DFT results

* rhombohedral Sb₂Se₃: r2SCAN+rVV10 theoretical minimum vertical gap of the isolated monolayer minus its band gap 0.26 eV, monolayer ionization potential 5.59 eV, vacuum level difference across the freestanding monolayer 0.00 eV, theoretical band gap shift of the free-standing single layer relative to the bulk 0.62 eV, net magnetic moment per unit area of a freestanding monolayer 0 μB per nm²
* rhombohedral Rb₃Ba₇Ni₅Ir₅O₃₀ in No. 160: r²SCAN formation energy per atom -1.69 eV/atom
* orthorhombic LaNbSn₂ in No. 47: r²SCAN crystal density 7.20 g/cc, decomposition energy (negative if stable) 78 meV atom⁻¹, cohesion energy 4.75 eV/atom, electronic density of states at the Fermi level N(EF) 0.75 per eV per atom
* orthorhombic Sr₃La₂Sb₄ in No. 19: r²SCAN formation energy per atom -1.37 eV/atom
* orthorhombic MnCoAsF in No. 25: r2SCAN+rVV10 formation energy per atom -1.19 eV/atom
* SnGe in P21/m, (201) surface: r²SCAN (remark: perhaps lowered by a distortion) γ_surf 0.76 J/m^2
* tetragonal LuCo in No. 141: r²SCAN crystal density 10.21 g/cc, decomposition energy (negative if stable) 67 meV atom⁻¹, cohesion energy 4.67 eV/atom, electronic density of states at the Fermi level N(EF) 0.53 per eV per atom
* orthorhombic La₂PtGe₂ in No. 63: r²SCAN crystal density 8.25 g/cc, decomposition energy (negative if stable) 30 meV atom⁻¹, cohesion energy 5.34 eV/atom, electronic density of states at the Fermi level N(EF) 0.36 per eV per atom
* BaNi2Cu2Au2ZnSn2 in P21/m: r²SCAN mean atomic volume 18.7 Å^3/atom
* monoclinic AuAl₂TiS₅ in No. 7: r2SCAN+rVV10 crystal density 4.42 g/cc, decomposition energy (negative if stable) 48 meV atom⁻¹, electronic density of states at the Fermi level N(EF) 0.12 per eV per atom
* hexagonal PrGaAl in No. 187, (112̄2) face: r²SCAN γ_surf 1.24 J/m^2
* AgTiNbO5 in P21/c: r²SCAN formation energy per atom -2.54 eV/atom
* orthorhombic Ca₃LaNi₂Co₂N₄ in No. 35, (0 1 1) face: r²SCAN γ_surf 1.33 J/m^2
* hexagonal Ti₂Cr₂GaC₃ in No. 194: r²SCAN crystal density 5.74 g/cc, decomposition energy (negative if stable) -35 meV atom⁻¹, cohesion energy 5.83 eV/atom, electronic density of states at the Fermi level N(EF) 0.32 per eV per atom
* monoclinic ZrMoO₅ in No. 14: r2SCAN+rVV10 crystal density 4.93 g/cc, decomposition energy (negative if stable) 95 meV atom⁻¹, cohesion energy 6.48 eV/atom
* tetragonal LiAgAl₂Te₄ in No. 82, light: 450, lifetime: 1, gap: HSE06, bands: semilocal: AMSET (on r2SCAN's bands) electron mobility in the cell 271.6 cm²/Vs, hole mobility in the cell 64.8 cm²/Vs
* chalcopyrite ZnGeAs₂ in No. 122: r2SCAN+rVV10 mean atomic volume 22.3 Å^3/atom [measured: volume 22.40 Å³/atom (diffraction)]
* monoclinic PtGaAlO₅ in No. 13: r²SCAN theoretical band gap 1.70 eV
* tetragonal ScMn₄C₃ in No. 123, double counting: fixed, bands: pbesol, kelvin: 600: PBEsol+DMFT at 600 K with a fixed double counting, paramagnetic PM-state E_gap (DMFT) 0.0 eV, mass enhancement m*/m from DFT+DMFT 2.30, Sommerfeld coefficient γ per formula unit from DMFT 59.6 mJ/(mol K²), maximum persistent local moment μ_loc (one Cartesian component, paramagnetic DMFT) 1.00 Bohr magnetons, maximum DMFT instantaneous local moment √⟨m_z²⟩ 2.14 Bohr magnetons
* TeSO in P-1: r²SCAN net magnetic moment μ 0.00 μ_B/atom
* NaRuSiO5 in C2/c: HSE theoretical minimum direct energy gap 2.46 eV
* HgZn3Se3S in Cm: r2SCAN+rVV10 shear modulus G 25 GPa, tensile modulus 67 GPa
* orthorhombic Cs₂MgGe₄ in No. 44: HSE theoretical band gap 1.74 eV
* CaMn4C4 in I4/m, (130) surface: r²SCAN WF 3.36 eV